Computed values

[WC] NaFeO2 (sodium ferrite) (space group R-3m), (11-20)-oriented surface, 4.3 Å slab: magnetic moment = 0.75 μB/atom
[GGA-PBEsol] CoPd (11-20) (space group P-6m2), 6.6 Å slab: magnetic moment = 1.13 μB/atom
[r²SCAN] Ru2FeSi (space group Fm-3m), (110) surface, 8.3 Å film: magnetic moment = 1.01 μB/atom
[GGA-PBE] FeNi3Pt4 (space group P-4m2): magnetic moment = 0.75 μB/atom
[DFT-LDA] CoFe2, (010) slab, thickness ≈ 8 Å, indexed as {110} in the underlying cubic cell: magnetic moment = 2.24 μB/atom
[GGA-PBEsol] AgTi2Zn (110) (space group P4/mmm), 4.0 Å slab: magnetic moment = 0.54 μB/atom
[GGA-PBE] FeNi2 (100) (space group I4/mmm), 6.3 Å slab: magnetic moment = 1.41 μB/atom
[WC] bcc Fe (space group Im-3m): magnetic moment = 2.07 μB/atom [observed: saturation moment per atom 2.22 μB (ground state)]
[MS2] ClINi (space group R3m): magnetic moment = 0.67 μB/atom
[GGA-PBE] CrMoO4 (100) (space group Cmmm), 6.5 Å slab (remark: not the ground state): magnetic moment = 0.42 μB/atom
[r2SCAN+D3(BJ)] alpha-copper metavanadate (100), 13.3 Å slab (remark: doubtful): magnetic moment = 0.11 μB/atom
[GGA-PBEsol] full-Heusler Co2MnSi: magnetic moment = 1.25 μB/atom [observed: saturation moment per atom 1.268 μB (L2_1 full Heusler, 4 K, neutron diffraction)]
[GGA-PBEsol] CoIr2 (001) (space group C2/c), 8.6 Å slab (remark: doubtful): magnetic moment = 0.36 μB/atom
[GGA-PBE] Ag (elemental silver), (111) slab, ~9 Å thick, outermost Ag replaced by Fe: magnetic moment = 1.53 μB/atom
[AM05] O4TiV (010) (space group Cmmm), 6.5 Å slab: magnetic moment = 0.17 μB/atom
[GGA-PBEsol] Co2Rh (space group P-3m1): magnetic moment = 1.35 μB/atom
[GGA-PBEsol] MnSb (manganese antimonide) (space group P63/mmc), (11-20)-oriented surface, 8.0 Å slab: magnetic moment = 1.60 μB/atom
[DFT-LDA] CrSe2Ti (11-20) (space group P-3m1), 3.6 Å slab: magnetic moment = 0.89 μB/atom
[MS2] B2CHg3Ru9 (space group P-3m1): magnetic moment = 0.37 μB/atom
[GGA-PBEsol] Fe3Sn (110) (space group Fm-3m), 4.2 Å slab: magnetic moment = 1.77 μB/atom
[HSE] Pb2FeTaO6 (lead iron tantalate) (space group P4/mmm) (remark: not the ground state): magnetic moment = 0.50 μB/atom
[r²SCAN] CoCs3F6 (110) (space group Fm-3m), 10.2 Å slab (remark: not the ground state; doubtful: the run may have ended in a false, metastable or unconverged electronic or spin state): magnetic moment = 0.40 μB/atom
[AM05] AsCrFe (space group P4/nmm) (remark: doubtful): magnetic moment = 0.32 μB/atom
[RPBE] InO3Ti (space group R3c): magnetic moment = 0.15 μB/atom